Computed values

[r2SCAN] K2P3 (space group Fmmm): volume = 28.8 Å^3/atom
[r2SCAN+U] BaCrF6 (space group C2/m): volume = 13.9 Å^3/atom [measured: BaCrF6 (R-3m): volume 13.83 Å³/atom (diffraction)]
[r2SCAN] FeVS2 (space group P-3m1): volume = 15.7 Å^3/atom
[PBE] LuBi2O4I (space group P4/mmm): volume = 18.7 Å^3/atom [measured: volume 17.89 Å³/atom (diffraction)]
[HSE06] Fr2KYCl6 (space group Fm-3m): volume = 36.3 Å^3/atom
[r2SCAN] BaAl(BO3)F2 (space group P63/m): volume = 12.1 Å^3/atom [measured: volume 12.12 Å³/atom (diffraction)]
[r2SCAN+D3] Li2ZrS3 (space group C2/m): volume = 17.6 Å^3/atom
[r2SCAN] HgNb2CTe2 (space group P-3m1): volume = 22.3 Å^3/atom
[r2SCAN] CeNi4Ga (space group Cmmm): volume = 14.0 Å^3/atom
[r2SCAN] TlS (space group C2): volume = 29.5 Å^3/atom [measured: TlS (I4/mcm): volume 25.76 Å³/atom (diffraction)]
[r2SCAN] CoNi2 (space group Pnma): volume = 10.6 Å^3/atom
[r2SCAN] Tl2Te (space group Immm): volume = 40.3 Å^3/atom [measured: Tl2Te (C2/c): volume 32.68 Å³/atom (293 K, diffraction)]
[r2SCAN+U] KDy2NiO5 (space group P21/c): volume = 12.8 Å^3/atom
[r2SCAN] Li2BaSiO4 (space group I-42m): volume = 12.3 Å^3/atom [measured: Li2BaSiO4 (P63cm): volume 12.55 Å³/atom (298 K, diffraction)]
[optB86b-vdW] HgSnF8 (space group C2/m): volume = 17.0 Å^3/atom
[r2SCAN+rVV10] BaCdSi4S10 (space group I-4): volume = 28.8 Å^3/atom